Simulation summary

At the vdW-DF-cx level, NaSmS2 (P-3m1) shows a density of 4.11 g/cm³ and an energy above competing phases of 62 meV/atom.

According to r²SCAN, triclinic BBe3LiO5 (P1, #1) has a net moment of 0.0 μB/atom.

At the r²SCAN level, orthorhombic Al4Ga2Mn6Y (Amm2, #38) shows a calculated band gap of 0.0 eV.

At the PBE level, trigonal Eu2F2P (P-3m1, #164) shows a calculated band gap of 0.0 eV.

At the r²SCAN level, monoclinic Fe3MnO12Y4 (P2_1/c, #14) shows a largest atomic moment of 3.80 μB, a magnetisation of 0.21 T and a lead of parallel spins over the best other order of -190 meV per magnetic atom.

According to r²SCAN+rVV10, Y2SnSe5 (I4/mmm) has a volume of 24 Å³/atom.

At the r²SCAN level, AuP2O6 (Pbam) shows a volume of 15 Å³/atom.

Experimentally, BPO4 (P3121) has a volume of 9.48 Å³/atom (diffraction). According to r²SCAN, monoclinic boron phosphate (Pc, #7) has a volume of 10 Å³/atom.

According to r²SCAN, monoclinic AgBiCa2S4 (P2_1/m, #11) has a volume of 23 Å³/atom.

According to r²SCAN, ThCo3Ni2 (P6/mmm) has an energy of formation of -0.2 eV/atom.

At the PBE level, orthorhombic AlLu2Ni3Si4 (Ibam, #72) shows a net moment of 0.0 μB/atom.

According to r²SCAN, LiV3O2N2 (P63/mmc) has a shear modulus of 180 GPa and a Young's modulus of 433 GPa.

At the r²SCAN level, Ta2Ru4BeAs (P4/mmm) shows an energy of formation of -0.3 eV/atom.

According to r²SCAN+U, triclinic Ba2CoKO5 (P-1, #2) has a largest atomic moment of 2.93 μB and a magnetisation of 0.37 T.

In the lab, Ge3Sr5 (I4/mcm) shows a volume of 32.61 Å³/atom (298 K, diffraction). According to r²SCAN, tetragonal Ge3Sr5 (I4/mcm, #140) has a volume of 33 Å³/atom.

At the r²SCAN level, tetragonal Co2MnZn2 (P4_12_12, #92) shows a net moment of 1.4 μB/atom.

At the r²SCAN level, hexagonal BBeLiO3 (P-6, #174) shows a density of 2.60 g/cm³, an energy above competing phases of 50 meV/atom and a cohesive energy of 6.00 eV/atom.

According to r²SCAN, rhombohedral NaRhTe2 (R-3m, #166) has a volume of 25 Å³/atom.

According to r²SCAN+U, tetragonal F7Mn2Rb3 (I4/mmm, #139) has a largest atomic moment of 4.24 μB, a magnetisation of 0.00 T and a lead of parallel spins over the best other order of -24 meV per magnetic atom.

As measured, HfO2 (monoclinic, P21/c) has a formation enthalpy of -1145 kJ/mol, or -3.956 eV/atom. According to r²SCAN, polar orthorhombic hafnium oxide (Pca2_1, #29) (NSP calculation) has an energy of formation of -3.8 eV/atom.

According to r²SCAN, tetragonal KPRu (P4/nmm, #129) has a density of 3.37 g/cm³, an energy above competing phases of -58 meV/atom, a cohesive energy of 4.18 eV/atom and a states at Fermi level of 0.35 per eV per atom.

At the r²SCAN+rVV10 level, tetragonal As2K3Sb4Zn6 (I4/mmm, #139) shows a net moment of 0.0 μB/atom.

In the lab, SiO2 (P3121) shows a volume of 12.56 Å³/atom (diffraction). According to r²SCAN+rVV10, monoclinic silica (C2/m, #12) (NSP calculation) has a volume of 14 Å³/atom.

At the r²SCAN level, Ti4H (Pm-3m) shows a volume of 14 Å³/atom.